DFT results

We ran DFT-r2SCAN on a neutral In antisite on the As site (InAs) (site 1 of 4) in monoclinic In₆PAs₄Sb (space group Pm, No. 6) (24-atom host supercell, chemical potentials taken from the elemental phases) (remark: doubtful) and found that its E_f is 2.04 eV. We ran PET-MAD-S 1.6+D3(BJ) (machine-learned potential) on a free-standing 2D crystal of bulk Janus 3R-MoSSe (4-layer stack) and found that its cleavage energy Ecl is 0.51 J m⁻². We ran r2SCAN+rVV10 on orthorhombic WMo₃O₁₂ (space group Amm2, No. 38) and found that its enthalpy of formation is -2.14 eV/atom. We ran DFT (LDA) on rock-salt ZrN and found that its average DOS within approximately ±0.4 eV of the Fermi level is 0.311 states/eV per atom. We ran DFT-PBE on orthorhombic Ti₂GaSi(0 1 0) surface (space group Pmc2₁, No. 26) (5.1 Å thick layer) and found that its surface energy is 1.97 J m⁻². When monoclinic HfSnS₂Se₂ (space group P2/m, No. 10) is calculated with r2SCAN+rVV10, the volume per atom is 24.4 Å³ per atom. We ran PBE+D3(BJ) on a free-standing 2D crystal of monoclinic TiSn₂S₆ (space group C2/m, No. 12) (2-layer stack) and found that its CBM effective mass is 0.69 m_0. When orthorhombic Li₄Ag₄S₃O (space group Imm2, No. 44) is calculated with DFT-PBEsol (remark: doubtful: it includes the strain energy of another functional's geometry), the excess enthalpy over a mechanical mixture of I4/mmm LiAgO and I4/mmm LiAgS is 36.88 meV/atom. When trigonal CaV₂As₂(112̄0) surface (space group P3̄m1, No. 164) (7.9 Å thick layer) is calculated with DFT-PBE, the avg. NN distance rNN is 2.500 angstrom, the distance between the top and bottom atomic planes of the slab is 6.454 angstrom and the shortest interatomic distance is 2.156 angstrom. We ran DFT-PBEsol on Sn substituting for Nb (SnNb) in trigonal NbMo₂ (space group P3̄m1, No. 164) (+2.4% biaxial strain in the (0001) plane (cubic {111}), 11.1% Sn substitution) and found that its average DOS within approximately ±0.4 eV of the Fermi level is 0.635 states/eV per atom. When a free-standing 2D crystal of monoclinic W₂MoS₆ (space group Cm, No. 8) (1-layer) is calculated with rev-vdW-DF2, the calculated bandgap is 1.86 eV. We ran DFT-PBEsol on La substituting for Ba (LaBa) (site 1 of 3) in monoclinic Ba₃CdF₈ (space group Pm, No. 6) (site fraction 1/6) (remark: doubtful) and found that its ΔE_sub is -0.22 eV. We ran SevenNet-0 (machine-learned potential) on trigonal Cu₂InAlO₄ (space group P3̄m1, No. 164) and found that its G_Hill is 37.47 GPa, its Young's modulus E in the Hill approximation is 103.1 GPa, its C11 is 164.8 GPa, its C12 is 84.63 GPa, its C13 is 107.2 GPa and its C33 is 451.1 GPa. We ran PET-OMat-S (machine-learned potential) on cubic AlN (space group F4̄3m, No. 216) and found that its G_Hill is 125.4 GPa, its Young's modulus E in the Hill approximation is 308.3 GPa, its C11 is 289.5 GPa, its C12 is 140.4 GPa, its C44 is 177.6 GPa and its VRH Poisson's ratio is 0.230. Measurements on AlN (P63mc) find a shear modulus of 130.8 GPa and a Poisson's ratio of 0.237 (isotropic average of measured elastic constants). Measurements on AlN (phase not stated) find a Young's modulus of 320 GPa (ceramic, density 3.0 g/cm3). We ran PET-MAD-S 1.6+D3(BJ) (machine-learned potential) on BiSb3Te6 (space group Pm) (remark: without LO-TO splitting) and found that its maximum zone-center phonon frequency (no LO-TO splitting) is 174 cm^-1. We ran MACE-MPA-0+D3(BJ) (machine-learned potential) on monoclinic YGaAlN₃ (space group Cm, No. 8) and found that its enthalpy of formation is -1.26 eV/atom. We ran DFT (LDA) on the (110) surface of Heusler Co2MnSi (space group Fm-3m) (3.9 Å film) (remark: doubtful: it includes the strain energy of another functional's geometry) and found that its surface energy is 2.66 J m⁻². When a neutral vacancy on the S sublattice (VS) (site 1 of 6) in a sheet of As₂S₃ (supercell size: 20 atoms) is calculated with HSE06@PBE (remark: doubtful), the VBM depth below vacuum is 6.16 eV. We ran DFT-PBEsol on rhombohedral ZnSiN₂(112̄0) surface (space group R3̄m, No. 166) (5.6 Å thick layer) and found that its VBM depth below vacuum is 5.35 eV. We ran DFT-PBEsol on N substituting for S (NS) (site 1 of 3) in trigonal TiPb₂S₆ (space group P3̄m1, No. 164) (16.7% N doping) (remark: doubtful: the moment doesn't fit the electron count, so bands are partly filled on this k-mesh) and found that its calculated energy separation between the highest filled and lowest empty states is 0.000 eV. When AlB2-type NbB₂(101̄1) surface (16.6 Å thick layer) is calculated with DFT-PBEsol, the average DOS within approximately ±0.2 eV of the Fermi level is 0.275 states/eV per atom. We ran DFT-PBE on tetragonal ZrLiSiAs(1 0 0) surface (space group P4/nmm, No. 129) (7.3 Å thick layer) and found that its average DOS within approximately ±0.2 eV of the Fermi level is 0.457 states/eV per atom. When orthorhombic TaVO₅(1 0 0) surface (space group Pmn2₁, No. 31) (3.8 Å thick layer) is calculated with HSEsol, the VBM depth below vacuum is 8.10 eV. When PtAu (space group P4/mmm) is calculated with DFT-PBE, the direction-averaged Drude plasma frequency is 6.871 eV, the basal-plane Drude plasma energy ħω_p is 7.082 eV, the Drude plasma energy ħω_p along the c axis is 6.427 eV, the (ρλ)_avg over directions is 7.588 10⁻¹⁶ Ω m², the basal-plane ρλ is 6.968 10⁻¹⁶ Ω m² and the c-axis resistivity scaling figure of merit (ρ0λ) is 9.233 10⁻¹⁶ Ω m².